## (001)-oriented monoclinic Ti-Ta-W-Mo compound Ti2TaW2Mo4 surface (space group C2/m, No. 12), 6.7 Å film
PBEsol results
calculated band gap Eg: 0.00 eV

## rhombohedral tin selenide (Sn2Se3) (space group R-3c, No. 167)
N12-SX results
calculated band gap Eg: 0.00 eV

## Co3Ag3Cu (space group R3m), (11-20) surface, 4.0 Å film
r2SCAN results
calculated band gap Eg: 0.00 eV

## (101)-oriented tetragonal Fe-Bi compound FeBi2 surface (space group I4/mcm, No. 140), 8.7 Å film
r2SCAN results
calculated band gap Eg: 0.00 eV

## orthorhombic scandium bismuth telluride (Sc3BiTe2) (space group Immm, No. 71), (001) slab, 18.6 Å film
HSE12s results
calculated band gap Eg: 0.00 eV

## monoclinic potassium gold chloride (KAuCl4) (space group P21/c, No. 14)
PBEsol results
calculated band gap Eg: 1.38 eV

## SrInN (space group P4/nmm), (100) surface, 9.6 Å film
HSE06 results
calculated band gap Eg: 0.00 eV

## (010)-oriented orthorhombic Cu2SiS3 surface (space group Fdd2, No. 43), 16.5 Å film
HSE12s results
calculated band gap Eg: 2.15 eV
experimental value: bulk Cu2SiS3 (Cc): band gap = 2.56 eV (powder)